Simulation summary

With r²SCAN, we obtain for NiAuZn (P4mm) a resistivity at 300 K of a square wire 8 nm wide in r2SCAN of 21.9 μΩ cm.

Calculations on RhAsTe (P2₁3) with DD-r2SCANH with spin-orbit coupling yield a theoretical band gap of 0.84 eV.

Calculations on BaGe₂F (P4/nmm) with r2SCAN+rVV10 yield a formation energy of -1.78 eV/atom.

Calculations on Ca₆Ti₅GeO₁₈ (P2₁/c) with r2SCAN, of the electrons alone, at long wavelengths yield a refractive index of 2.309 and a birefringence of 0.017.

Calculations on RhTeBr (P4₂/mmc) with r²SCAN yield a formation energy of -0.50 eV/atom.

Calculations on NbH (Fm-3m) with GGA-PBE yield a density of 7.73 g/cm³, an energy above competing phases of 83 meV/atom, a cohesive energy of 4.75 eV/atom and a states at Fermi level of 0.71 per eV per atom. In experiments on NbH (phase not stated), the density is 7.6 g/cm³.

Calculations on PrMgPdZn3 (R3m) with a learned potential, at 300 K with vibrations, on a structure that the potential relaxed and DFT didn't yield a volume at 300 K with vibrations by a learned potential of 18.42 Å³ per atom.

Calculations on MoO₃ (I23) with HSE06 yield a theoretical band gap of 2.88 eV. As measured, MoO3 (orthorhombic, Pnma) has a band gap of 3.03 eV (powder, UV-vis diffuse reflectance).

Calculations on Au2S (Pn-3m) with G0W0 with spin-orbit coupling yield a theoretical band gap of 2.78 eV.

With r2SCAN+rVV10 with independent particles and r2SCAN+rVV10's gap, where absorption reaches 1 per μm, we obtain for hexagonal Na3Sb (P63/mmc) a photon energy at which absorption reaches 1 per μm of 1.07 eV.

Calculations on NdRu₂Rh₂B₄ (P-4) with PBEsol, from the Fermi surface yield a mean plasma frequency of 2.26 eV.

Calculations on Li₂Si (R-3m) with r2SCAN+rVV10 yield a volume of 16.7 Å³/atom.